Simulation summary

[SevenNet-0 (machine-learned potential)] double perovskite LiLa2NbO6, biaxial ε∥ = -2.4%, (001) plane: cell volume per atom = 13 Å3/atom
[HSEsol+SOC] TiNbSb in I4mm: theoretical band gap = 0.0 eV
[PBEsol] Co3Pd in P-6m2, using the Co3Ni cell parameters: orbital moment of the most magnetic element = 0.065 μ_B
[r²SCAN] Pb6SSe4Te in Cm, at 4.5 GPa: lattice parameter a = 22.24 angstrom, lattice constant b = 4.282 angstrom, c = 7.395 angstrom, volumetric mass density = 8.599 g/cc, average distance from each atom to its closest neighbor = 2.997 angstrom, average distance from the Pb site to its 6 nearest neighbors = 3.027 angstrom
[MACE-MPA-0 (machine-learned potential)] RbLiAuBr4 in Pmmm: E_form = -1.1 eV per atom
[optPBE-vdW] Ni3Se4 in Fd-3m: cell volume per atom = 18 Å3/atom [lab value: Ni3Se4 (C2/m): volume 16.79 Å³/atom (diffraction)]
[AK13] In3Sc2N5 in C2/m, under uniaxial strain of +2% in the [001] direction: theoretical smallest direct gap = 2.105 eV
[r²SCAN] ZnS in P63mc, at 7.5 GPa: relative volume change = -7.668 %
[PBEsol] AlAs in Cmcm: volumetric mass density = 4.677 g/cc, average distance from each atom to its closest neighbor = 2.618 angstrom, lattice parameter a = 5.258 angstrom, lattice constant b = 5.254 angstrom, c = 5.240 angstrom, average distance from the As site to its 5 nearest neighbors = 2.624 angstrom [lab value: AlAs (F-43m): density 3.79 g/cm³ (298 K)]
[LDA] ReW3S4Se4 in Imm2 (remark: doubtful: it includes the strain energy of another functional's geometry): E_form = -0.7 eV per atom
[PBEsol] UGe3 in Pm-3m: density of states N(E) averaged over approximately EF ± 0.4 eV = 1.112 states/eV per atom, highest Γ-point phonon frequency of the simulation cell = 209.2 cm^-1
[r²SCAN] ZnSiP2 in Pna21, +1.5% uniaxial strain along [100], other dimensions held: optical transition energy (median) = 4.797 eV, strain energy per atom = 2.220 meV/atom, axial stress under uniaxial loading (tensile positive) = 2.624 GPa
[r²SCAN] Sc3AlN4 in P2/m, biaxial ε∥ = +0.75%, (100) plane: longest N–X distance (X = first-shell neighbor) = 2.278 angstrom, out-of-plane strain normal to (100) = -0.414 %
[r²SCAN] Al7AsSb6 in I-4m2: theoretical band gap = 1.3 eV
[MEAM (force field)] B20 PtAl in P213, +1.5% uniaxial strain along [110], other dimensions held: strain energy per atom = 2.956 meV/atom, axial stress under uniaxial loading (tensile positive) = 4.176 GPa
[GFN1-xTB (tight binding)] ZrS3 in Cmcm, at 1.5 GPa (remark: doubtful: it relaxed to a cell whose proportions differ from the given one's by over 8%): conduction-band effective mass = 0.44 m_e